DFT results

Calculations on VGeP (P4/nmm) (on the lattice of TaGeP) with HISS (remark: without LO-TO splitting) yield an ω_max(Γ) of 367 1/cm.
With HISS, we obtain for Au2AgZn (#123) (P = 12 GPa) (remark: without LO-TO splitting) an ω_max(Γ) of 204 1/cm.
Calculations on Cr3Si-type V3Ge (uniaxial [001] strain of -0.5%) with PET-OMAD-S (machine-learned potential) (remark: without LO-TO splitting) yield an ω_max(Γ) of 271 1/cm.
Calculations on PdPtF6 (#148) with HSE06 hybrid DFT (remark: doubtful: it relaxed to a cell whose proportions differ from the given one's by over 8%; without LO-TO splitting) yield an ω_max(Γ) of 921 1/cm.
With DFT (PBEsol), we obtain for Sr2AgO4 (#139) (remark: without LO-TO splitting) an ω_max(Γ) of 659 1/cm.
With DFT (PBEsol), we obtain for La2Au (R-3m) (remark: without LO-TO splitting) an ω_max(Γ) of 109 1/cm.
Calculations on ZnAl2SnSb4 (#121) with PET-OMAD-S (machine-learned potential) (remark: without LO-TO splitting) yield an ω_max(Γ) of 312 1/cm.
With MACE-MPA-0 (machine-learned potential), we obtain for Ge3Si7 (R3m) (remark: without LO-TO splitting) an ω_max(Γ) of 413 1/cm. Experimentally, Ge3Si7 (alloy, Fd-3m) has a highest zone-centre phonon of 499 cm⁻¹ (film, Raman).